Computed values

| formula | space group | case | functional | volume per atom [Å³ per atom] | experimental value |
|---|---|---|---|---|---|
| ordered Cd₀.₈Hg₀.₂Se | I-4 | - | r2SCAN | 29.0 | - |
| Sc2NS | R-3m | - | GAM | 14.7 | - |
| SrMg₅Bi₄ | P-3m1 | - | PET-OMat-S+D3(BJ) (machine-learned potential) | 29.2 | - |
| ScPt₂Zn₃ | P6/mmm | ε_biax = +0.5% in the (0001) plane | r2SCAN+D3(BJ) | 15.9 | - |
| ordered Ti₀.₂Zr₀.₈S₀.₆Se₁.₄ | P3m1 | - | r2SCAN+D3(BJ) | 24.0 | - |
| stannite-type CuMn2InSe4 | I-42m | - | B3LYP | 26.4 | - |
| ordered MgAsS₂Br₀.₅Cl₀.₅ | Cm | - | vdW-DF3-opt1 | 21.2 | - |
| SrCdOSe | P6₃mc | - | MS1 | 23.6 | - |
| Al₂PN | P4/mmm | - | r2SCAN+rVV10 | 12.3 | - |
| Zr₄GaC₂P | P-6m2 | - | MS-PBEl | 16.4 | - |
| AgBi₂AsS₂ | I-4m2 | pressure: 1 GPa | HSE06 | 27.5 | - |
| Sn2Hg2STe2Se | Pm | - | r2SCAN+rVV10 | 27.0 | - |
| Ti₅WC₃ | P3m1 | - | r2SCAN+SOC | 13.0 | - |
| Pd₃Ag | Pm-3m | - | PBEsol | 15.0 | - |
| ZrPdSn | P6₃mc | - | MACE-MPA-0 (machine-learned potential) | 20.4 | ZrPdSn (F-43m): volume = 21.05 Å³/atom (diffraction) |
| MgLi₅ | P-62m | - | r2SCAN | 20.7 | - |